Formula	Symmetry	System	Functional	Result	experiment
PbCdBr2I2	C2/m, No. 12	-	vdW-DF2	calculated widest DOS gap near the Fermi level E_F 2.401 eV; calculated energy separation between the highest filled and lowest empty states 2.401 eV	-
K6MnTe4	P63mc, No. 186	-	hybrid DFT (HSE06)	calculated widest DOS gap near the Fermi level E_F 2.347 eV; calculated energy separation between the highest filled and lowest empty states 2.347 eV; maximum local spin moment 4.611 μ_B	-
MnGa2O4	I-4	Al substituting for Ga (site 2 of 2), 1 in 10	DFT (PBEsol)	calculated widest DOS gap near the Fermi level E_F 0.370 eV; calculated energy separation between the highest filled and lowest empty states 0.370 eV	-
Cd5ZnSe4Te2	P3m1, No. 156	chlorine-for-selenium substitution (site 2 of 4), 1-in-16 replacement	hybrid DFT (HSE06)	calculated widest DOS gap near the Fermi level E_F 0.614 eV; calculated energy separation between the highest filled and lowest empty states 0.000 eV	-
Sn4Ge4SSe7	Pm, No. 6	neutral sulfur-on-selenium antisite defect (site 5 of 5), periodic cell with 32 atoms	DD-r2SCANH	calculated widest DOS gap near the Fermi level E_F 1.153 eV; calculated energy separation between the highest filled and lowest empty states 1.153 eV	-
monazite-type lanthanum arsenate	P21/c, No. 14	phosphorus-for-arsenic substitution, 1-in-4 replacement	hybrid DFT (HSE06)	calculated widest DOS gap near the Fermi level E_F 6.451 eV; calculated energy separation between the highest filled and lowest empty states 6.451 eV	-
IrSF	R3m, No. 160	selenium-for-sulfur substitution, 1-in-16 replacement	TASK	calculated widest DOS gap near the Fermi level E_F 1.811 eV; calculated energy separation between the highest filled and lowest empty states 1.811 eV	-
Mg3Zn5Se4Te4	Pm, No. 6	-	DFT (PBEsol)	calculated widest DOS gap near the Fermi level E_F 1.043 eV; calculated energy separation between the highest filled and lowest empty states 1.043 eV	-
Be3ZnS2Se2	Cmm2, No. 35	chlorine-for-sulfur substitution, 1-in-8 replacement	DFT (r2SCAN)	calculated widest DOS gap near the Fermi level E_F 2.975 eV; calculated energy separation between the highest filled and lowest empty states 0.000 eV	-
strontium oxychloride	P63mc, No. 186	neutral vacant chlorine site (4-fold site), periodic cell with 44 atoms	DD-r2SCANH	calculated widest DOS gap near the Fermi level E_F 4.511 eV; calculated energy separation between the highest filled and lowest empty states 2.490 eV; net magnetic moment of the simulation cell (spin only) 1 μ_B; maximum local spin moment 0.022 μ_B	-
Pb3CdSn3Te7	P1	neutral Te vacancy (site 7 of 7), 28-atom cell	r2SCAN-L	calculated widest DOS gap near the Fermi level E_F 0.213 eV; calculated energy separation between the highest filled and lowest empty states 0.213 eV	-
TiMo4S8Se2	-	two-dimensional crystal	hybrid DFT (HSE06)	calculated widest DOS gap near the Fermi level E_F 0.930 eV; calculated energy separation between the highest filled and lowest empty states 0.255 eV	-
Pb7Se2Te5	P-1, No. 2	-	AM05	calculated widest DOS gap near the Fermi level E_F 0.652 eV; calculated energy separation between the highest filled and lowest empty states 0.652 eV	-
strontium hafnate	Pnma, No. 62	-	hybrid DFT (HSE06)	calculated widest DOS gap near the Fermi level E_F 5.852 eV; calculated energy separation between the highest filled and lowest empty states 5.852 eV	SrHfO3 (Pnma): band gap = 6.1 eV (film, spectroscopic ellipsometry)
magnesium orthosilicate	Fd-3m, No. 227	-	r2SCAN+rVV10	calculated widest DOS gap near the Fermi level E_F 5.915 eV; calculated energy separation between the highest filled and lowest empty states 5.915 eV	Mg2SiO4 (forsterite, Pnma): band gap = 8.8 eV (298 K, approximate value)
HgB4O7	Pmn21	-	HSE12s	calculated widest DOS gap near the Fermi level E_F 4.278 eV; calculated energy separation between the highest filled and lowest empty states 3.872 eV	-